Computed values

Within PBE, the (100) surface of theta-Al2O3 (5.8 Å thick) is found to have a valence band maximum below the vacuum level of 6.97 eV.

Within r2SCAN, the (11-20) surface of SnCdPbTe3 [P3m1] (8.8 Å thick) is found to have a valence band maximum below the vacuum level of 4.85 eV.

A (110)-oriented film of GaN (~8 Å thick, outermost Ga replaced by Al) was studied in WC, where its valence band maximum below the vacuum level equals 5.38 eV.

Within HSE06, a nanosheet of ZnSnS2 (remark: doubtful) is found to have a valence band maximum below the vacuum level of 6.59 eV.

Within PBE, a nanosheet of Hf3S3Te2Se [P31m] (1L nanosheet) is found to have a valence band maximum below the vacuum level of 4.88 eV.

A nanosheet of ordered PtTe0.25S0.75Se was studied in RPBE (remark: doubtful), where its valence band maximum below the vacuum level equals 5.55 eV.

Within PBE, the (010) surface of ordered GeS0.2Se0.2Te0.6 [Cm] (4.1 Å thick) is found to have a valence band maximum below the vacuum level of 4.86 eV.

A nanosheet of BiSbSe2Te was studied in HSE03 (remark: doubtful), where its valence band maximum below the vacuum level equals 5.81 eV.

The (001) surface of SnS2 [Fd-3m] (5.3 Å film) was studied in HSE06@PBE, where its valence band maximum below the vacuum level equals 6.65 eV. When SnS2 (2H polytype, hexagonal layered, P-3m1) is measured, the ionisation energy is 6.44 eV (single crystal, (001) face, 300 K, XPS valence band and secondary electron cut-off).

A nanosheet of HfSe2 [P6_3/mmc] (number of layers: 2) was studied in PBE, where its valence band maximum below the vacuum level equals 6.07 eV.

Within PBE0@PBE, the (11-20) surface of NaAlSSe [R3m] (12.6 Å film) is found to have a valence band maximum below the vacuum level of 5.88 eV.

Within LDA, a nanosheet of GeSb2S2Te2 [R3m] (1L nanosheet) (remark: doubtful) is found to have a valence band maximum below the vacuum level of 5.41 eV.

The (110) surface of InSb (11.6 Å thick) was studied in PBE, where its valence band maximum below the vacuum level equals 4.41 eV. In experiments on it, the ionisation energy is 4.77 eV (single crystal, (110) face, 300 K, p-type, 5e14 cm-3, photoelectric emission).

Within LDA, the (100) surface of ordered AlP0.4As0.6 [I-4m2] (7.9 Å thick) is found to have a valence band maximum below the vacuum level of 5.56 eV.

Within HSE06, a nanosheet of SnSSe [P3m1] (number of layers: 2) is found to have a valence band maximum below the vacuum level of 6.51 eV.

The (110) surface of ordered Sc0.75In0.25N [P4/mmm] (11.4 Å thick) was studied in r2SCAN+D3(BJ)-ATM, where its valence band maximum below the vacuum level equals 4.04 eV.